With rev-vdW-DF2, we obtain for Mo1 S6 Sn1 V1 (space group P3m1, #156) (at 1 GPa) a V/N of 19 A^3/atom.
Calculations on Ir7 Nb5 (space group Pmm2, #25) (at 12 GPa) with r2SCAN meta-GGA yield a V/N of 15 A^3/atom.
Calculations on Au3 Ti4 (space group I4/mmm, #139) with GAM yield a V/N of 18 A^3/atom.
Calculations on ZrTaPt8 (space group Cmmm) with HSE06 hybrid DFT yield a V/N of 16 A^3/atom.
With PET-OMAD-S (machine-learned potential), we obtain for Y6ScAlN8 (space group P2/m) a V/N of 13 A^3/atom.
Calculations on ordered Cd$_{0.75}$Zn$_{0.25}$S$_{0.75}$Te$_{0.25}$ (space group P3m1, #156) (+1% uniaxial strain along [11-20]) with Stillinger-Weber (force field) yield a V/N of 25 A^3/atom.
Calculations on Fe5 Sc4 Zr1 (space group P4/mmm, #123) with r2SCAN meta-GGA (remark: doubtful: the cell's symmetry or starting geometry may have kept it from a lower structure) yield a V/N of 17 A^3/atom.
Calculations on KAgCrO4 (space group I-4) with r2SCAN meta-GGA (remark: doubtful: it relaxed to a cell whose proportions differ from the given one's by over 8%) yield a V/N of 20 A^3/atom.
Calculations on Y2Pd2In (space group P4/mbm) with GGA-PBEsol yield a V/N of 21 A^3/atom.
With PET-OMAD-S (machine-learned potential), we obtain for Cu1 La2 Sn6 (space group Amm2, #38) (+1% biaxial strain in the (001) plane) a V/N of 26 A^3/atom.
Calculations on Mn3Fe6Ni4Pd2 (space group P-1) with r2SCAN meta-GGA (remark: doubtful) yield a V/N of 13 A^3/atom.
Calculations on N1 Sc1 Ti2 (space group P6$_{3}$/mmc, #194) with GGA-PBEsol yield a V/N of 15 A^3/atom.
With vdW-DF3-opt2, we obtain for Cl4 I2 K2 Te1 (space group I4/mmm, #139) a V/N of 33 A^3/atom.
Calculations on ZrCo3Ge2Si2 (space group Pm) with SG4 yield a V/N of 13 A^3/atom.
With r2SCAN meta-GGA, we obtain for Y3Co7Ni2 (space group R-3m) (remark: doubtful) a V/N of 14 A^3/atom.
With HSE06 hybrid DFT, we obtain for Sn1 Ti2 (space group P6$_{3}$/mmc, #194) (+3% uniaxial strain along [11-20]) a V/N of 18 A^3/atom. Experiment gives unstrained Sn1 Ti2 (P63/mmc) a volume of 17.81 Å³/atom (diffraction).
With MACE-MPA-0+D3(BJ) (machine-learned potential), we obtain for Te5 Zr1 (space group Cmcm, #63) (-1% biaxial strain in the (001) plane) a V/N of 32 A^3/atom.
With MACE-MPA-0 (machine-learned potential), we obtain for Pb3 Se1 Te5 Zn3 (space group Cm, #8) (remark: doubtful: it relaxed to a cell whose proportions differ from the given one's by over 8%) a V/N of 36 A^3/atom.
With HSE06 hybrid DFT, we obtain for Al4 Ir1 Rh3 (space group P4/mmm, #123) (+2% biaxial strain in the (110) plane) a V/N of 13 A^3/atom.
Calculations on Mg1 Pb3 Se4 (space group R$\bar{3}$m, #166) with HSE06 hybrid DFT yield a V/N of 27 A^3/atom.
Calculations on C$_{10}$H$_{10}$Cl$_{2}$HgN$_{6}$O$_{2}$ (space group P$\bar{1}$, #2) (at 1.5 GPa) with HSE06+D3 yield a V/N of 10 A^3/atom. When C10H10Cl2HgN6O2 (P-1) at ambient pressure is measured, the volume is 11.54 Å³/atom (298 K, diffraction).
With r2SCAN meta-GGA, we obtain for L12 FePd3 (space group Pm-3m) (-0.8% uniaxial strain along [110]) a V/N of 14 A^3/atom.
Calculations on Al1 C1 Cr1 Ti1 (space group P$\bar{3}$m1, #164) with DFT-LDA yield a V/N of 12 A^3/atom.
With GGA-PBEsol, we obtain for Pb3Sn2ZnS6 (space group C2/m) a V/N of 23 A^3/atom.